DFT results

monoclinic ordered GeS0.25Se0.75 [Pm], (001) in-plane biaxial strain of -0.5% | rev-vdW-DF2 | calculated band-gap energy 0.66 eV; vs experimental value: GeS0.25Se0.75 (alloy, Pnma): band gap = 1.27 eV (nanostructure, diffuse reflectance)
rhombohedral LaTaP2Cl2 [R-3m], under 2 GPa | r2SCAN (remark: doubtful: so small a gap may close between the k-points) | calculated band-gap energy 0.09 eV
Al5P4As [I-4m2] | WC | calculated band-gap energy 1.36 eV
GeSiO4 [I-4], +2.4% biaxial strain in the (110) plane | PBEsol | calculated band-gap energy 4.64 eV
tetragonal Cd4SnS3Te2 [I4mm], fixed Pb4SnS3Te2 cell | HSE06 | calculated band-gap energy 0.00 eV
TaRuS4 [P21/c], at 15 GPa | LDA | calculated band-gap energy 0.00 eV
tetragonal MgLa2O4 [I4/mmm], under uniaxial strain of +2.4% in the [110] direction | HSE06 | calculated band-gap energy 3.95 eV
monoclinic ZrGeSiO6 [P2], under 5 GPa | HSE06@PBE | calculated band-gap energy 6.54 eV
orthorhombic KScBr4 [Cmmm], +1.5% shear, axes [001] and [100] | LDA | calculated band-gap energy 2.26 eV
monoclinic ZrGe2SiO8 [C2], (001) in-plane biaxial strain of +3%, no out-of-plane cell relaxation | PBEsol | calculated band-gap energy 4.41 eV
rhombohedral Li2Co3VO8 [R-3m] | HSE06 (remark: doubtful: the step to a band edge, which was taken from another method's bands, may not hold here) | calculated band-gap energy 2.10 eV
Cs2AgSbCl6 double perovskite [Fm-3m] | PBE+D3(BJ) | calculated band-gap energy 1.20 eV
tetragonal HfSnO4 [P-4m2] | GW (G0W0@LDA) | calculated band-gap energy 3.37 eV
trigonal ordered Ge0.5Si4.5C [P3m1], (0001) in-plane biaxial strain of +0.75% | PBE | calculated band-gap energy 0.00 eV
hexagonal ordered Hf0.5Zr0.5N [P-6m2], under uniaxial strain of +1.2% in the [0001] direction | r2SCAN | calculated band-gap energy 0.00 eV
orthorhombic Lu2ScNb [Pmm2] | rVV10 | calculated band-gap energy 0.00 eV
B3 BeSe | PBE+SOC | calculated band-gap energy 2.47 eV; vs experimental value: band gap = 4.2 eV
monoclinic ordered Si0.5Sn0.5 [Cm], (001) in-plane biaxial strain of -0.75% | LDA | calculated band-gap energy 0.00 eV
trigonal La2YScO6 [P3m1] | PW91 | calculated band-gap energy 3.26 eV
tetragonal SrAgSeH [P4/nmm] | HSE06@PBE | calculated band-gap energy 2.09 eV
trigonal HfZr2O6 [P-3m1] | HSEsol | calculated band-gap energy 4.95 eV
orthorhombic MoCr3 [Cmmm], under uniaxial strain of +3% in the [010] direction | PBEsol+SOC | calculated band-gap energy 0.00 eV
hexagonal ordered ZnSe0.5S0.5 [P63mc] | MS2 | calculated band-gap energy 1.88 eV
monoclinic Cu3Al5 [Pm], (001) in-plane biaxial strain of -1.2% | PBE | calculated band-gap energy 0.00 eV
trigonal Al2GaN3 [P3m1] | HSE06 | calculated band-gap energy 4.45 eV; vs experimental value: Al2GaN3 (alloy, P63mc): band gap = 4.87 eV (film, optical transmittance and reflectance)
ordered WSe1.5Te0.5, 2D slab, +2.25% in-plane uniaxial strain perpendicular to the shortest lattice vector, other dimensions fixed | PBEsol | calculated band-gap energy 1.27 eV
monoclinic YGaAlN3 [Cm], under uniaxial strain of +3% in the [100] direction | PBE | calculated band-gap energy 2.48 eV
Nb2O5 [Pmmn] | r2SCAN+rVV10 | calculated band-gap energy 2.69 eV; vs experimental value: Nb2O5 (phase not stated): band gap = 3.4 eV (n-type)
monoclinic ordered HgSe0.2Te0.8 [Cm], (001) in-plane biaxial strain of -0.5% | RPBE | calculated band-gap energy 0.00 eV
monoclinic YScSi2O7 [C2] | r2SCAN | calculated band-gap energy 5.29 eV
wurtzite InP [P63mc] | GW (G0W0@PBE) | calculated band-gap energy 0.96 eV; vs experimental value: InP (P63mc): band gap = 1.42 eV (nanostructure, 300 K, photoluminescence)
body-centered cubic Ru | WC | calculated band-gap energy 0.00 eV; vs experimental value: Ru (P63/mmc): band gap = 0 eV (a metal, no gap)